TaNbW2 [C2/m], C2/m order with 44% unlike pairs | WC | electronic density of states near the Fermi level (within about 0.4 eV) 0.679 states/eV per atom
NbMoS3Se [P3m1, No. 156] | PBE+D3(BJ) | volume per atom 18.5 Å³/atom
SrCuSb [P63/mmc, No. 194], +1% biaxial strain in the (0001) plane | vdW-DF2 | computed Eg^dir 0.214 eV
Sr2Ti2Sb2OF2 [I4/mmm, No. 139], +0.5% biaxial strain in the (001) plane | GGA-PBE | a 4.132 Å | unit cell dimension c 21.18 Å | crystal density 5.221 g/cm³ | ⟨dNN⟩ 2.443 Å | shortest F–X distance (X in the first shell) 2.502 Å | longest F bond length in the first coordination shell 2.502 Å; vs experiment: unstrained Sr2Ti2Sb2OF2 (I4/mmm): a = 4.109 Å
ordered InAs0.5Sb0.5 [Pmn21, No. 31] | PET-OMat-S (machine-learned potential) | compression modulus 42 GPa
In5Cl9 [R-3c, No. 167], +2.4% biaxial strain in the (0001) plane, other dimensions held | GGA-PBEsol | electron effective mass 0.63 m_0
CdAlGaS4 [I-4, No. 82], -1% biaxial strain in the (110) plane | mBJ | electron effective mass 0.32 m_0
TaSbO5 [Pmmm, No. 47] | revTPSS | hole eff. mass (directional harmonic avg.) 1.413 m_0
wurtzite cadmium sulfide | PET-MAD-S 1.6 (machine-learned potential) | volume per atom 25.4 Å³/atom; vs experiment: volume 25.12 Å³/atom (diffraction)
hexagonal FeGe [P6/mmm] | PW91 | computed bandgap energy 0.00 eV; vs experiment: band gap 0 eV (hexagonal kagome (CoSn type), metallic, no gap)
Ti4CrFe2Co [R3m, No. 160] | SevenNet-0 (machine-learned potential) | wavenumber of the lowest-lying optical phonon at the Brillouin zone centre (negative if imaginary) 89.29 cm^-1
CsFe2SiAs [I4mm, No. 107], spins ferromagnetic | GGA-PBEsol | computed bandgap energy 0.00 eV
HgBa2CuO4 [P4/mmm], -1.5% biaxial strain in the (001) plane | DFT-LDA (remark: without LO-TO splitting) | highest phonon wavenumber at q = 0 (without LO–TO splitting) 648 cm^-1
ordered Cd0.5Zn0.5Te [P3m1, No. 156], at 6 GPa | GGA-PBE | computed bandgap energy 1.00 eV
HfNbTi2O8 [Cmm2, No. 35], +1% uniaxial strain along [100] | GGA-PBEsol | total magnetic moment per atom 0.06 Bohr magnetons per atom
Ta2VMoC2 [P3m1, No. 156] | GGA-PBEsol | volume per atom 12.6 Å³/atom
PbCdTe2 [Pmn21, No. 31] | GGA-PBEsol | crystal density 7.712 g/cm³ | ⟨dNN⟩ 3.023 Å | a 4.308 Å | b 7.481 Å | unit cell dimension c 7.680 Å | mean distance between the Te site and its first-shell neighbors 3.103 Å
lanthanum cobaltite [Imma, No. 74] | WC | computed bandgap energy 0.00 eV; vs experiment: LaCoO3 (R-3c): band gap 0.3 eV (at an unstated temperature, by optical conductivity)
SrAl2ZrO6 [R32, No. 155] | HSE06@PBE | computed bandgap energy 5.44 eV
ordered Ni2Si0.5Ge0.5 [P-6m2, No. 187], on the lattice of Pd4SiGe | GGA-PBEsol | ⟨dNN⟩ 2.501 Å | mean distance between the Ni site and its first-shell neighbors 2.734 Å
zinc-blende Si0.5Ge0.5 | HSE06 hybrid DFT | computed bandgap energy 1.18 eV; vs experiment: Si0.5Ge0.5 (alloy, amorphous): optical gap 1.45 eV (film, hydrogenated a-Si,Ge:H, about 50 at.% Ge, glow discharge, Tauc plot)
ordered Ge0.625Si0.375 [P3m1, No. 156], -3.6% uniaxial strain along [0001], other dimensions held | GGA-PBEsol | computed bandgap energy 0.00 eV
LaNbO4 [P-4m2] | r2SCAN meta-GGA | wavenumber of the lowest-lying optical phonon at the Brillouin zone centre (negative if imaginary) -238.6 cm^-1
PtPd2NiSi4 [Pm, No. 6], -0.75% biaxial strain in the (001) plane | GGA-PBE | a 5.478 Å | b 3.477 Å | unit cell dimension c 6.034 Å | crystal density 8.366 g/cm³ | ⟨dNN⟩ 2.393 Å | shortest Ni–X distance (X in the first shell) 2.358 Å
Eu5Pt2Ga3 [Cmcm, No. 63] | PBE+U | a 14.11 Å | b 7.471 Å | unit cell dimension c 10.82 Å
Cu2NiSn [Amm2, No. 38] | PW91 | electronic density of states near the Fermi level (within about 0.2 eV) 0.433 states/eV per atom
AuCu3-type LuGa3 | GGA-PBEsol | crystal density 8.962 g/cm³ | ⟨dNN⟩ 2.930 Å | a 4.144 Å | average of the 12 shortest interatomic distances from the Ga site 2.930 Å; vs experiment: a = 4.19 Å (cubic AuCu3-type, powder X-ray diffraction)
WCrO4 [P-421m, No. 113], +1.5% biaxial strain in the (110) plane | r2SCAN meta-GGA | computed Eg^dir 0.388 eV
InGaO3 [I4/mcm, No. 140], at 3 GPa | GGA-PBE | (V − V0)/V0 -2.086 %
TaMo3S8 [P-6m2], +1.5% biaxial strain in the (0001) plane | r2SCAN meta-GGA (remark: doubtful) | electronic density of states near the Fermi level (within about 0.4 eV) 0.168 states/eV per atom
Mg2CdO3 [C2/m, No. 12], +0.75% biaxial strain in the (100) plane | GGA-PBEsol | longest Cd bond length in the first coordination shell 2.347 Å | strain perpendicular to the (100) plane -0.621 %
Ag2CuSn [P21/m, No. 11], -1.5% biaxial strain in the (010) plane | GGA-PBEsol | volume per atom 16.6 Å³/atom